Q: What does DFT-HSE06 give for HgZn$_{7}$SeTe$_{7}$ in Pm?
A: The computed maximum bandgap in the neighbourhood of the Fermi energy is 1.442 eV and the computed HOMO-LUMO gap is 1.442 eV.

Q: What does DFT-HSE06 give for a neutral O$_{i}$ center in BeLa$_{3}$CrS$_{7}$ in P6$_{3}$ (24-atom supercell) (remark: not the ground state)?
A: The computed maximum bandgap in the neighbourhood of the Fermi energy is 2.138 eV, the computed HOMO-LUMO gap is 2.138 eV, the total magnetic moment per cell is 6 μB and the largest local spin magnetic moment μ$_{spin}$ is 2.946 μB.

Task: estimate the DFT-HSE06 result for a neutral V$_{F}$ center in CsHF in C2/m (24-atom supercell).
Answer: computed maximum bandgap in the neighbourhood of the Fermi energy 5.771 eV, computed HOMO-LUMO gap 0.616 eV, total magnetic moment per cell 1 μB and largest local spin magnetic moment μ$_{spin}$ 0.024 μB

Task: estimate the DFT-HSE06 result for B substituting for Zn in KLiZnO2 in C2/m (1 in 6).
Answer: computed maximum bandgap in the neighbourhood of the Fermi energy 3.473 eV and computed HOMO-LUMO gap 0.000 eV

Task: estimate the DFT-r2SCAN result for a neutral N vacancy (site 2 of 3) in In3Al2N5 in I-4m2 (50-atom cell).
Answer: computed maximum bandgap in the neighbourhood of the Fermi energy 1.685 eV and computed HOMO-LUMO gap 0.000 eV
When Al0.40In0.60N (alloy, P63mc) is measured, the optical gap is 2.3 eV (film, 298 K, apparent gap, high residual carrier concentration, optical transmittance).

Task: estimate the r2SCAN0 result for Na$_{6}$Ca$_{3}$Ge$_{3}$Se$_{2}$Br$_{16}$ in P1 (distant pair).
Answer: computed maximum bandgap in the neighbourhood of the Fermi energy 3.304 eV and computed HOMO-LUMO gap 3.304 eV

Task: estimate the TASK result for a Zn$_{In}$ center (next to 6 S) in In$_{2}$Sb$_{2}$S$_{3}$Te$_{3}$ in R3m (Zn doping level: 12.5%) (remark: doubtful: the k-mesh, or the interpolation on it, may be too coarse).
Answer: computed maximum bandgap in the neighbourhood of the Fermi energy 0.689 eV

Task: estimate the rMS-RPBEl result for a Pb$_{Cu}$ center in Cu$_{2}$ZnGeTe$_{4}$ in I-42m (on 1 of 8 sublattice sites).
Answer: computed maximum bandgap in the neighbourhood of the Fermi energy 0.286 eV and computed HOMO-LUMO gap 0.000 eV

Q: What does DSH give for a W$_{Lu}$ center in zircon LuVO$_{4}$ (W doping level: 25%) (remark: doubtful)?
A: The computed maximum bandgap in the neighbourhood of the Fermi energy is 2.792 eV.
When undoped LuVO4 (I41/amd) is measured, the band gap is 3.87 eV (luminescence excitation spectra).

Q: What does DFT-HSE06 give for a neutral Se vacancy in a sheet of TeSe2 (36-atom cell) (remark: doubtful: the cells may differ in a second way, such as a distortion that only some of them made, so their differences needn't come from the stated change)?
A: The computed maximum bandgap in the neighbourhood of the Fermi energy is 1.270 eV and the computed HOMO-LUMO gap is 1.270 eV.

Task: estimate the DFT-PBEsol result for Zn substituting for Fe in SrLaFeSnO6 in Pc (1 in 4) (remark: not the ground state; doubtful).
Answer: computed maximum bandgap in the neighbourhood of the Fermi energy 0.258 eV

Q: What does DFT-HSE06 give for a Ba$_{Sr}$ center in SrCaZnP$_{2}$ in Cmc2$_{1}$ (on 1 of 6 sublattice sites)?
A: The computed maximum bandgap in the neighbourhood of the Fermi energy is 1.514 eV and the computed HOMO-LUMO gap is 1.514 eV.